crystal, space group, system, method, computed E_g^dir [eV], observed
ordered PbS0.5Se0.5, Pmm2, +1% uniaxial strain along [010], LDA, 0.366, "unstrained PbS0.5Se0.5 (alloy, Fm-3m): band gap = 0.33 eV (300 K)"
PbSnGe2Se4, Pm, -, rVV10, 0.621, -
ScInN2, P4/mmm, -, r2SCAN0, 2.993, -
ordered Sn0.5Si0.5O2, Cmmm, +1.5% biaxial strain in the (001) plane, PBE, 1.572, -
monoclinic InSe, C2/m, -, HSE06@PBE, 1.589, InSe (hexagonal layered): smallest direct gap = 1.4 eV
CdHfO3, C2/m, -, HSEsol, 4.413, -
HfZrO4, P21, -1.2% biaxial strain in the (001) plane, PBEsol, 4.189, -
ordered In0.6Ga0.4N, Cm, "+1.5% uniaxial strain along [010], other dimensions held", r2SCAN+D3(BJ), 0.501, -
TiO2, P3121, "+1% uniaxial strain along [11-20], other dimensions held", PBE, 3.388, "unstrained TiO2 (anatase, I41/amd): smallest direct gap = 3.5 eV"
GeSi2N4, Imma, +2.4% uniaxial strain along [100], PBE0@PBE, 3.735, -
Pb5SSe2Te2, Imm2, -, PBEsol, 0.198, -
rock-salt MgS, Fm-3m, -1% uniaxial strain along [001], GW (G0W0 from PBE), 5.287, -
AlSe, -, "freestanding sheet, +1.5% uniaxial strain along a shortest lattice vector, other dimensions held", LDA, 2.607, -
SnGeSeTe, Pmn21, +1.5% biaxial strain in the (010) plane, PBE0, 1.519, -
LaScO3, P3m1, -, GW (G0W0 from PBE), 5.487, LaScO3 (Pnma): band gap = 6.0 eV (onset of optical conductivity)
SrBr2, Fm-3m, on the lattice of SrCl2, GW (G0W0 from PBE), 6.429, -
ordered Ge0.5Si0.5O2, P21, -, GLLB-SC, 7.985, -
Al2In2ScN5, R3m, -, PBE, 1.185, -
K2BaMgP2O8, P-3m1, -, r2SCAN, 6.445, -
fluorite-type PbF2, -, +3% biaxial strain in the (111) plane, LDA, 4.338, "unstrained PbF2 (cubic, Fm-3m): band gap = 5.0 eV"
HfSSe, P3m1, +0.5% biaxial strain in the (0001) plane, GW (G0W0 from PBE), 2.516, -
ordered In0.25Ga0.75N, Amm2, "-1.5% biaxial strain in the (010) plane, other dimensions held", GLLB-SC, 1.625, "In0.25Ga0.75N (alloy, P63mc): band gap = 2.55 eV (film, 105 nm, 295 K, optical transmission)"
AlP, P63mc, on the lattice of AlAs, GW (G0W0 from PBEsol), 2.897, "unstrained AlP (cubic, F-43m): smallest direct gap = 3.6 eV (4.2 K, at Γ point)"
Bi2ScSbSe2Te4, -, "sheet, +6% biaxial strain in its plane", HSE06, 1.415, -
Si2N2O, Cmc21, -, LDA, 4.892, -
SnGe2N4, Imma, -1% biaxial strain in the (001) plane, r2SCAN+rVV10, 1.403, -
SiGe, Cm, -, PBEsol, 0.233, -
Al2BiLaO6, Imm2, -, PBE, 3.232, -
MgH2O2, -, freestanding sheet, HSE06, 4.666, -
Sn3TiS8, R-3m, +2% uniaxial strain along [1-100], PBEsol, 0.430, -
ZnMg2S3, P-3m1, -, PBE, 2.114, -
HfSe2, -, "freestanding sheet, +1% biaxial strain in its plane", PBE, 1.534, -